Relaxed structures from a DFT study of Bi on Mo's site in MoSe2 (P63/mmc)

They can include metastable forms and reference structures, such as a clean host or a free molecule. Learned potentials proposed many of the starting structures, and made any amorphous part.

A periodic cell (BiMo17Se36, net moment 3 μB), relaxed in DD-RSH-CAM:
54
Lattice="9.916 0 0 4.958 8.5875 0 0 0 13.0926" pbc="T T T"
Se 1.864 0.818 1.54
Se 8.055 0.833 1.533
Se 9.905 4.074 1.541
Se 4.966 0.933 1.575
Se 8.296 6.703 1.576
Se 11.552 6.706 1.578
Se 3.284 3.807 1.658
Se 6.623 3.815 1.654
Se 4.96 6.689 1.654
Mo 3.414 1.858 3.27
Mo 6.503 1.873 3.269
Bi 9.934 1.926 3.271
Mo 4.953 4.766 3.27
Mo 8.242 4.892 3.27
Mo 11.577 4.894 3.27
Mo 6.699 7.553 3.27
Mo 9.926 7.645 3.27
Mo 13.139 7.558 3.271
Se 3.284 3.807 4.882
Se 6.624 3.814 4.885
Se 4.961 6.688 4.887
Se 1.866 0.817 5
Se 8.054 0.832 5.007
Se 4.968 0.932 4.964
Se 9.905 4.073 5
Se 8.297 6.702 4.964
Se 11.551 6.703 4.962
Se 3.306 1.909 8.181
Se 6.61 1.908 8.18
Se 9.916 1.908 8.178
Se 4.957 4.77 8.176
Se 8.261 4.77 8.181
Se 11.569 4.771 8.179
Se 6.608 7.631 8.181
Se 9.915 7.635 8.181
Se 13.223 7.633 8.179
Mo 1.657 0.958 9.816
Mo 4.963 0.959 9.817
Mo 8.269 0.959 9.816
Mo 3.311 3.821 9.816
Mo 6.612 3.821 9.815
Mo 9.92 3.821 9.816
Mo 4.961 6.68 9.816
Mo 8.267 6.683 9.816
Mo 11.574 6.684 9.815
Se 3.305 1.909 11.453
Se 6.612 1.909 11.453
Se 9.916 1.909 11.454
Se 4.957 4.77 11.455
Se 8.261 4.77 11.45
Se 11.57 4.771 11.451
Se 6.609 7.632 11.451
Se 9.917 7.632 11.451
Se 13.222 7.633 11.451
